Simulation summary

Formula  Space group  System  Functional  Remark  Result  observed
Ta3Ni2  I4/mmm  -  DFT-PBEsol  -  density of electronic states g(E) within roughly 0.4 eV on either side of the Fermi level 0.799 states/eV per atom  -
Nb2Cd3Ir3  R-3m  1/1 SL  PBEsol+DMFT  -  highest long-lived on-site d-electron moment in the paramagnetic (PM) phase 0.173 μB; largest unscreened (instantaneous) d-shell local moment 1.735 μB; quasiparticle mass enhancement 1.060  -
BaAgBi  P63/mmc  -  PET-MAD-S 1.6 (machine-learned potential)  -  cell volume per atom 33.4 A^3/atom  volume = 32.39 Å³/atom (diffraction)
Rb4CuAgP2  Amm2  2/2 SL  MS-B86bl  doubtful: it includes the strain energy of another functional's geometry  E_form -0.27 eV atom⁻¹  -
InSn  P-3m1  4/4 SL  DFT-PBEsol  -  cell volume per atom 25.9 A^3/atom  -
Co10CuPd  P-6m2  1/1 SL  EAM (force field)  -  cell volume per atom 11.6 A^3/atom  -
MgLaNdCoCd  Pmmm  1/1 SL  PET-OMat-S (machine-learned potential)  -  cell volume per atom 27.7 A^3/atom  -
tetragonal scheelite bismuth vanadate  I4_1/a  -  HSE06+BSE  -  lowest direct exciton binding energy 0.300 eV; energy of the lowest optically active exciton 3.040 eV; threshold energy for strong absorption (10 per micrometer) 2.871 eV; R(589 nm) 21.70 %; real part of the complex refractive index at 589 nm 2.744  BiVO4 (phase not stated): refractive index = 2.45 (at 670 nm, mean index)